Computed values

1. Ti2Ni21B6 (Fm-3m): DFT-r2SCAN intraband plasma frequency 3.06 eV, Fermi-surface rms average of vF 2.22 ×10⁵ m/s, ρλ 13.1 ×10⁻¹⁶ Ω m², degree of transport spin polarisation 1 %
2. BaSrAu3 (No. 63): DFT-r2SCAN average Ba Bader charge 1.38 e, average Sr Bader charge 1.38 e, average Au Bader charge -0.92 e
3. BaHgSe2 (Pmc21): DFT-HSE06 theoretical bandgap 1.6 eV [observed: band gap 1.56 eV (optical diffuse reflectance spectroscopy)]
4. Y4Te3Se4 (C2/m): r2SCAN+rVV10 shifted to the HSE06 gap theoretical absorption onset energy minus bandgap 0.18 eV, threshold energy for direct absorption of 10 per micrometer 2.75 eV, α_direct at λ = 589 nm 0.00 per μm, η_max of an ideal 0.5 μm thick solar cell (direct transitions only) 16.0 %
5. Fe2(PO4)Cl (No. 15): r2SCAN+U energy above the hull (EAH) 0.0 meV/atom, ρ 3.67 g/cm3
6. Mg3CoPd2Sn3 (No. 189): DFT-r2SCAN total magnetic moment per atom 0.0 μB/atom
7. SrMg2Zn9 (No. 166): DFT-r2SCAN average Bader volume of Sr 17.8 Å^3, average Bader volume of Mg 7.1 Å^3, average Bader volume of Zn 19.2 Å^3
8. Ag2PbF6 (No. 2): r2SCAN+rVV10 electron effective mass at 3° from the a axis 0.91 m_0, effective mass of electrons at an angle of 13° to the normal of the ab plane 5.0 m_0, effective mass of electrons (10° from the normal to the a–c plane) 43 m_0
9. CrRh3Ir12 (No. 123): DFT-r2SCAN density of states at the Fermi level 0.87 per eV per atom
10. CoCu3Ga6 (P3m1): DFT-r2SCAN Im ε_inter at ħω = 3 eV 21, Im ε_inter at ħω = 5 eV 8.5
11. HfCo2Zn (P4/mmm): DFT-r2SCAN Im ε_inter at ħω = 0.5 eV 51, Im ε_inter at ħω = 0.75 eV 52, Im ε_inter at ħω = 1 eV 43, Im ε_inter at ħω = 1.25 eV 34, Im ε_inter at ħω = 1.5 eV 30, Im ε_inter at ħω = 2 eV 27
12. La3SnSb (No. 65): r2SCAN+rVV10 450 nm reflectance 42 %, 550 nm reflectance 45 %, 633 nm reflectance 45 %, 650 nm reflectance 46 %